Calculations on niobium monophosphide (NbP) (space group P-6m2) with GGA-PBE (remark: without LO-TO splitting) yield a highest-frequency Γ mode without LO–TO splitting of 357 cm^-1. As measured, NbP (non-centrosymmetric body-centred tetragonal (NbAs type), I41md) has a highest zone-centre phonon of 389.2 cm⁻¹ (single crystal, 300 K, polarized micro-Raman).
Calculations on WMoS2Se2 (space group Pm) with GFN1-xTB (tight binding) (remark: without LO-TO splitting) yield a highest-frequency Γ mode without LO–TO splitting of 388 cm^-1.